First-principles data

With r²SCAN+D4, we obtain for Pt<sub>2</sub>SbTe<sub>2</sub> (P6<sub>3</sub>/mmc) a shear modulus of 34 GPa and a Young's modulus of 88 GPa.
With r²SCAN+rVV10, we obtain for the CsXeF<sub>5</sub> (011) surface (Pnma) a surface energy of 0.3 J/m2.
With DFT-r2SCAN, we obtain for the InGa<sub>2</sub>Al<sub>2</sub>Sb<sub>5</sub> (321) surface (C2) a surface energy of 0.6 J/m2.
Calculations on Tl<sub>5</sub>SrTiTaSe<sub>8</sub> (P2) with r²SCAN+rVV10 yield a volume of 30 Å³/atom.
With r²SCANh, we obtain for In<sub>2</sub>Al<sub>3</sub>As<sub>5</sub> (Imm2) an electronic permittivity of 9.00, a lowest optical vibration at Γ of 54 cm⁻¹ and a highest vibration at Γ, with the longitudinal shift of 381 cm⁻¹.
With r²SCAN+rVV10 with independent particles and HSE06's gap, at long wavelengths, we obtain for chalcopyrite zinc silicon arsenide (I-42d) a long-wave birefringence by independent particles of 0.020 and a long-wave refractive index by independent particles of 3.22. When it is measured, the refractive index is 3.1 (experimental value quoted from a compilation).
With r²SCAN+rVV10, we obtain for K2InAlSn4 (Cc) (temperature: 300) a lattice thermal conductivity along c at 300 K by the Boltzmann equation in r2SCAN of 1.04 W/(m K).
Calculations on BiTaS<sub>2</sub> (P6<sub>3</sub>/mmc) with r²SCAN+rVV10 yield a width of the hyperbolic range of photon energy of 0.56 eV, a chroma C* of 6, a lightness L* of 70, a redness a* of 6, a yellowness b* of 1 and a ratio of the second-greatest to the greatest of the three principal plasma energies of 1.
With DFT-r2SCAN, we obtain for RbBa<sub>2</sub>TiO<sub>4</sub>F (I4/mcm) a density of 5.02 g/cm³, an energy above competing phases of 12 meV/atom and a cohesive energy of 5.59 eV/atom.
Calculations on hexagonal NiSe (P63/mmc) with DFT-r2SCAN yield a free path beyond which half of the heat is carried at 300 K by the Boltzmann equation in r2SCAN of 9.1 nm and a share of the heat-carrying phonons' scattering that is by four-phonon collisions at 300 K by the Boltzmann equation in r2SCAN of 14.5 %.
With DFT-r2SCAN, we obtain for A15 Nb<sub>3</sub>Ga (Pm-3n) an energy of formation of -0.2 eV/atom.
Calculations on LiNiCr(PO<sub>4</sub>)<sub>2</sub> (Pmn2<sub>1</sub>) with Boltzmann equation in r²SCAN+U (remark: without scattering by spins) yield a ratio of the best direction's lattice thermal conductivity to the worst's at 300 K by the Boltzmann equation in r2SCAN+U of 1.46, a lattice thermal conductivity in its worst direction at 300 K by the Boltzmann equation in r2SCAN+U of 7.49 W/(m K) and a mean lattice thermal conductivity in r2SCAN+U at 300 K of 9.70 W/(m K).